Calculated properties

Ni2CoAgIn2 (#38), in the Ni2AuAgIn2 lattice / PBEsol / net spin moment: 0.35 μB/atom
C32H22CuN8O4S4 (P1) / rVV10 / a: 6.772 Å / b: 10.43 Å / lattice parameter c: 11.85 Å / crystallographic density D_x: 1.634 g/cm^3 / average nearest-neighbor distance: 1.208 Å / smallest first-neighbour distance of sulfur: 1.739 Å [lab value: a = 6.966, b = 10.574, c = 12.026 Å (single crystal, 293 K, single-crystal X-ray diffraction, on the paper's own axes)]
C4H8Cl2N8Zn (#14), P = 6 GPa / r²SCAN+rVV10 / calculated smallest direct gap: 4.703 eV
AuPd2CoSn2 (#156) / HSE06 / volume: 16.3 Å^3/atom
Sr3Ag2Zn2Sb4 (P-3m1), +2.25% shear strain between [1-100] and [0001] / PBEsol / electronic DOS in a window of about ±0.4 eV centered on the Fermi energy: 0.114 states/eV per atom / strain-induced change in total energy: 0.704 meV per atom / shear stress component: 0.336 GPa
β-aluminum titanate (#63) / HSE06 / volume: 10.1 Å^3/atom
YC12 (#225) / HSE06 (remark: doubtful: it includes the strain energy of another functional's geometry) / ΔH_f: 2.14 eV per atom
L12-ordered Cu3Ag / HSE03 / electronic DOS in a window of about ±0.2 eV centered on the Fermi energy: 0.286 states/eV per atom
Rb2KHg3Bi2 (#166) / WC / electronic DOS in a window of about ±0.2 eV centered on the Fermi energy: 0.752 states/eV per atom
CaSn2S3 (#164), P = 1.5 GPa / HSE06 / a: 4.060 Å / lattice parameter c: 10.03 Å / crystallographic density D_x: 4.336 g/cm^3 / average nearest-neighbor distance: 2.863 Å / smallest first-neighbour distance of calcium: 2.840 Å / longest Ca bond length in the first coordination shell: 2.840 Å
Al6AsSb5 (#25) / r2SCAN / volume: 28.4 Å^3/atom
Ag3TlGa2Se6 (#12) / vdW-DF / electronic DOS in a window of about ±0.4 eV centered on the Fermi energy: 0.412 states/eV per atom
Pb3SnZn2Te6 (#156) / PET-OMat-S (machine-learned potential) (remark: without LO-TO splitting) / top zone-centre optical mode: 142 cm-1
ScPt2Au (#123) / HSE06 / electronic DOS in a window of about ±0.2 eV centered on the Fermi energy: 0.075 states/eV per atom
Mg2PtO4 (#65) / PBEsol (remark: without LO-TO splitting) / top zone-centre optical mode: 589 cm-1
Ba2Cu4Sn2SeS5Te2 (#1) / PBEsol (remark: doubtful) / average electron effective mass: 0.78 m₀
Sc2AlCo3 (R-3m) / r2SCAN / calculated VBM–CBM gap: 0.00 eV
AlTa3C4 (C2/m) / r2SCAN / electronic DOS in a window of about ±0.2 eV centered on the Fermi energy: 0.232 states/eV per atom
Rh2Ag3 (#166), P = 4 GPa / BEEF-vdW / calculated VBM–CBM gap: 0.00 eV
HgZn4Te5 (#160) / LDA / volume: 28.6 Å^3/atom
Ag10Au2In3Sn (#47) / PBEsol / volume: 17.9 Å^3/atom
La2Cu2PbSn (#187) / PET-OMAD-S (machine-learned potential) / bulk elastic modulus: 66 GPa
VBSbO (#129), in the VBAsO lattice / PBEsol+DMFT / maximum PM-phase persistent d-shell moment: 2.465 μB / maximum equal-time d-shell moment: 2.693 μB
B2 TiRu (Pm-3m) / r2SCAN / crystallographic density D_x: 8.542 g/cm^3 / average nearest-neighbor distance: 2.659 Å / a: 3.071 Å / mean bond length between the Ti site and its 8 nearest neighbours: 2.659 Å [lab value: a = 3.06 Å]